## (110) LiBaGaP$_2$ surface [C2/m], thickness t = 7.6 Å
r2SCAN+D3(BJ) results
ionization potential: 3.87 eV

## (10$\bar{1}$0) Y$_2$ScGa$_6$ surface [P6/mmm], thickness t = 19.0 Å
mBEEF results
work function: 4.31 eV

## RbBe$_4$As$_3$ [P4/mmm], neutral As vacancy (V$_\text{As}$) (4-fold site), 32 atoms per supercell
r2SCAN+D3(BJ)-ATM results
net spin moment of the cell: 0.936 μB
largest spin moment on one atom: 0.090 μB

## Sr2Cu [Pnma]
GGA-PBEsol results
bulk modulus: 17 GPa

## (10$\bar{1}$0) YRhZn surface [P$\bar{6}$2m], thickness t = 18.3 Å
HSE results
remark: doubtful: it includes the strain energy of another functional's geometry
surface energy: 1.36 J/m2

## YPtAg [Cmcm], (010) surface, 4.8 Å film
BEEF-vdW results
work function: 2.86 eV

## Mg$_3$Zn$_3$S$_4$Se$_2$ [Cm], Al-on-Zn substitution (Al$_\text{Zn}$) (site 1 of 3), x_Al = 11.1%
r2SCAN+rVV10 results
remark: doubtful
net spin moment of the cell: 0.500 μB
largest spin moment on one atom: 0.044 μB

## (0001) MgNi$_3$ surface [P6$_3$/mmc], thickness t = 6.2 Å
LDA results
density of states within about 0.2 eV of the Fermi level: 1.381 states/eV per atom
spin polarisation near the Fermi level: -62.59 %
largest spin moment on one atom: 0.548 μB
magnetocrystalline anisotropy (positive for an easy axis): -0.070 meV/atom
magnetocrystalline anisotropy per area of the film (positive for an easy axis): -0.606 mJ/m²
orbital moment of the most magnetic element: 0.036 μB

## (100) IrPd$_3$ surface [I4/mmm], thickness t = 7.8 Å
GGA-PBEsol results
work function: 5.34 eV

## PtSSe [R$\bar{3}$m], sheet, 2L
optB88-vdW results
cleavage energy: 0.57 J/m2

## Ca$_2$Mg$_5$Y [I4/mmm], neutral Ca self-interstitial (Ca$_\text{i}$), 32-atom cell, μ$_i$ = μ$_i$(pure element)
HSE results
remark: doubtful: it includes the strain energy of another functional's geometry
formation energy: 1.57 eV

## Ni$_2$GaP [P2$_1$/c]
r²SCAN results
lattice constant a: 6.840 Å
lattice constant b: 5.595 Å
lattice constant c: 5.185 Å
density: 7.300 g/cm³
mean distance to the nearest neighbour: 2.252 Å
β of the conventional cell: 90.39 °

## W3MoSe7Te [Pm], S substituting for Se (site 5 of 7), 1 in 28
r2SCAN+D3(BJ) results
computed widest gap near the Fermi level: 0.988 eV
computed gap between filled and empty levels: 0.988 eV

## CdZn$_2$Se$_2$Te [Cm], neutral Se vacancy (V$_\text{Se}$) (next to 1 Cd and 3 Zn), 36-atom cell, μ$_i$ = μ$_i$(pure element)
HSE results
remark: doubtful: it includes the strain energy of another functional's geometry
formation energy: 3.37 eV

## LaNbPO [P4/nmm]
r²SCAN results
lattice constant a: 4.047 Å
lattice constant c: 9.263 Å
density: 6.102 g/cm³
mean distance to the nearest neighbour: 2.469 Å
shortest distance between two atoms: 2.369 Å

## (001) FeCo$_2$ surface [C2/m], thickness t = 4.0 Å
PET-OMat-S (machine-learned potential) results
surface energy: 2.24 J/m2

## KNaCd2Sb2(11-20) surface [P-3m1], 7.2 Å film
GGA-PBEsol results
surface energy: 0.43 J/m2

## rhombohedral barium cerate
r²SCAN results
formation energy: -3.48 eV/atom
measured: BaCeO3 (Pnma): formation enthalpy = -1690 kJ/mol (298.15 K, solution calorimetry in HCl + KI)

## La2Sc [R32], Ca substituting for La (next to 6 La and 6 Sc), 1 in 16
rev-vdW-DF2 results
remark: doubtful: it includes the strain energy of another functional's geometry
substitution energy: 0.28 eV

## ZrSn$_4$S$_2$Se$_8$ [P3m1], neutral Se-on-Sn antisite defect (Se$_\text{Sn}$) (site 1 of 4), 45-atom cell, μ$_i$ = μ$_i$(pure element)
SCAN+rVV10 results
remark: doubtful: it includes the strain energy of another functional's geometry
formation energy: 1.93 eV

## ordered AlAs$_{0.75}$Sb$_{0.25}$ [Amm2], neutral Sb vacancy (V$_\text{Sb}$), 48-atom cell, μ$_i$ = μ$_i$(pure element)
HSE results
remark: doubtful: it includes the strain energy of another functional's geometry
formation energy: 3.49 eV

## (001) CdHfF$_6$ surface [Fm$\bar{3}$m], thickness t = 8.4 Å
GGA-PBEsol results
ionization potential: 9.88 eV

## chalcopyrite zinc germanium arsenide
LDA results
volume: 22.4 Å³/atom
measured: volume = 22.40 Å³/atom (diffraction)

## Ti2Pd2Sn [R-3m]
GGA-PBEsol results
transverse speed of sound in a polycrystal: 1.767 km/s
elastic Debye temperature: 235.8 K

## Sn2Ge5Se2Te5 [Cm], neutral Te vacancy (site 1 of 5), 42-atom cell
r²SCAN results
computed widest gap near the Fermi level: 0.605 eV
computed gap between filled and empty levels: 0.605 eV

## (100) YRh$_2$Zn$_4$ surface [P4$_2$/mnm], thickness t = 7.4 Å
r²SCAN results
computed band gap: 0.00 eV

## ordered Mo$_{0.5}$W$_{0.5}$Pt [C2/m]
PET-OMAD-S (machine-learned potential) results
formation energy: -0.31 eV/atom

## AuAg2Sn [I-4m2], Cd substituting for Au, 1 in 8
HSE results
density of states within about 0.4 eV of the Fermi level: 0.255 states/eV per atom

## InAlPSb [Cm], neutral P vacancy (V$_\text{P}$) (site 2 of 4), 32-atom cell, μ$_i$ = μ$_i$(pure element)
r²SCAN results
formation energy: 3.55 eV

## CoNiAuAgSn4 [Cm]
r²SCAN results
formation energy: -0.04 eV/atom

## TaCu$_5$ [P4/mmm]
r2SCAN+D3(BJ)-ATM+SOC results
density of states within about 0.2 eV of the Fermi level: 0.499 states/eV per atom

## TaW$_3$S$_3$Se$_5$ [Pm]
LDA results
density of states within about 0.4 eV of the Fermi level: 0.291 states/eV per atom